First-principles data

According to MS-PBEl, Pd12NbZrSb2 in I4/mmm has a near-Fermi-level density of states (DOS, window half-width ≈ 0.4 eV) of 0.474 states/eV per atom.
According to r2SCAN+rVV10, C2GeSi in R3m (-3% biaxial strain in the (0001) plane) has a lattice strain perpendicular to the (0001) planes of 0.369 %.
At the r2SCAN meta-GGA level, PdCu6Al7 in P2/m shows an average nearest-neighbor distance at the 8-coordinate Pd site of 2.620 Å.
According to HLE17, BiCuRb2Cs3Sb in R3m has an electron effective mass m* of 0.21 m₀.
At the HSE06 hybrid DFT level, MgPd5Sn in P4/mmm shows a formation energy per atom of -0.64 eV atom⁻¹.
At the r2SCAN meta-GGA level, InAu2Y2 in P4/mbm shows a unit-cell parameter a of 7.839 Å, a lattice parameter c of 3.815 Å, a density ρ of 9.726 g/cm3 and an average nearest-neighbor distance of 2.934 Å.
When unstrained C6F4I2 (P21/c) is measured, the volume is 17.39 Å³/atom (180 K, diffraction). According to PET-MAD-S 1.6+D3(BJ) (machine-learned potential), C6F4I2 in P21/c (biaxially strained by -1% in the (001) plane) has a mean atomic volume of 17.8 Å3/atom.
According to GGA-PBEsol, Nb2Y2CSi2 in C2/m has a theoretical electronic band gap of 0.00 eV.
According to r2SCAN meta-GGA, Pd3Mg in Pmmn (under 12 GPa pressure) has a unit-cell parameter a of 4.438 Å, a unit-cell edge length b of 5.498 Å, a lattice parameter c of 4.675 Å, a density ρ of 10.01 g/cm3, an average nearest-neighbor distance of 2.701 Å and a distance from palladium to the closest atom in its first coordination shell of 2.699 Å.
According to vdW-DF-cx, PbCoIrO6 in P-31m has a near-Fermi-level density of states (DOS, window half-width ≈ 0.4 eV) of 0.685 states/eV per atom, a spin polarisation of the electronic states near the Fermi level of -15.33 % and a max. atomic spin moment m_s of 0.419 Bohr magnetons.
At the r2SCAN meta-GGA level, TiPt in P213 shows a density ρ of 12.51 g/cm3, an average nearest-neighbor distance of 2.630 Å, a unit-cell parameter a of 5.053 Å and an average nearest-neighbor distance at the 7-coordinate Ti site of 2.701 Å.
According to GGA-PBEsol, ordered Ge6.5Si0.5C in Cm (uniaxial strain ε = -3% along [001]) has a theoretical electronic band gap of 0.00 eV.
According to SevenNet-0+D3(BJ) (machine-learned potential), ULi4O5 in I4/m has a mean atomic volume of 9.8 Å3/atom.
At the B3LYP level, PbMnZnF6 in P312 shows a net spin moment of 0.56 μ_B/atom.
At the SevenNet-l3i5 (machine-learned potential) level, HfMo5 in Cmmm shows a mean atomic volume of 16.6 Å3/atom.
At the vdW-DF3-opt1 level, Ga2CuPdCa in I-4m2 (under 10 GPa pressure) shows a near-Fermi-level density of states (DOS, window half-width ≈ 0.2 eV) of 0.490 states/eV per atom.
At the PBE0 level, PbHg2SeTe2 in P3m1 shows a theoretical electronic band gap of 0.92 eV.
At the r2SCAN meta-GGA level, SnInPd in R3m shows a density ρ of 8.669 g/cm3, an average nearest-neighbor distance of 2.764 Å, a unit-cell parameter a of 3.396 Å, a lattice parameter c of 19.56 Å and an average nearest-neighbor distance at the 12-coordinate Pd site of 3.084 Å.
According to DFT-LDA, MoNiAg2Al6 in Amm2 has a near-Fermi-level density of states (DOS, window half-width ≈ 0.2 eV) of 0.342 states/eV per atom.
Experimentally, unstrained CdS (P63mc) has a band gap of 2.4 eV (bulk). According to HLE17, rock-salt cadmium sulfide in Fm-3m (biaxially strained by -1.5% in the (110) plane) has a theoretical minimum vertical band gap of 2.247 eV.
At the HSE06+BSE level, Li2N2C2SO in Pm shows an exciton binding energy (lowest direct state) of 2.599 eV, a first bright exciton energy E_X of 4.439 eV and a n(589 nm) with excitonic effects of 1.830.
In experiments on AgLuO2 (R-3m), a = 3.409, c = 18.588 Å (powder XRD). According to HSE06 hybrid DFT, delafossite AgLuO2 in R-3m has a density ρ of 8.195 g/cm3, an average nearest-neighbor distance of 2.112 Å, a unit-cell parameter a of 3.438 Å, a lattice parameter c of 18.69 Å and an average nearest-neighbor distance at the 2-coordinate Ag site of 2.068 Å.
At the PET-MAD-S 1.6 (machine-learned potential) level, Hg2CdS2Se in Cmc21 shows a mean atomic volume of 27.0 Å3/atom.
At the BEEF-vdW level, PdV3N in Pm-3m shows a formation energy per atom of -0.56 eV atom⁻¹.
At the rVV10 level, C22H18Cl2N2Pd in P-1 (under 6 GPa pressure) shows a lowest q = 0 optical phonon frequency ν_opt (minus sign if imaginary) of 71.89 cm^-1.
According to SCAN, Pb2ZnBeAs4 in I-42m has a formation energy per atom of -0.08 eV atom⁻¹.
At the GGA-PBEsol level, RuTa4 in I4/m shows a lowest q = 0 optical phonon frequency ν_opt (minus sign if imaginary) of 130.8 cm^-1.
At the r2SCAN meta-GGA level, MnMoAs in P4/nmm ([100] axis strained by +3%, remaining dimensions unchanged) shows a net spin moment of 0.00 μ_B/atom.
According to GGA-PBEsol, AgRuW2 in P4/mmm has a formation energy per atom of 0.41 eV atom⁻¹.
When Ga0.2In0.8N (alloy, P63mc) is measured, the band gap is 0.98 eV (film, 10 K, photoluminescence). At the HSE12 level, In4GaN5 in I-4 (+2.4% biaxial strain in the (001) plane, other dimensions held) shows a theoretical minimum vertical band gap of 0.985 eV, an E(ε) − E(0) of 16.86 meV atom⁻¹ and a mean in-plane stress σ_∥ (positive = tensile) of 7.502 GPa.
At the GGA-PBEsol level, Na2ScBiSe2S2 in P2/m (remark: doubtful) shows an electron effective mass m* of 0.71 m₀.
At the r2SCAN-L level, AlPt2 in Pnma (biaxially strained by +1% in the (100) plane) shows a near-Fermi-level density of states (DOS, window half-width ≈ 0.4 eV) of 0.365 states/eV per atom.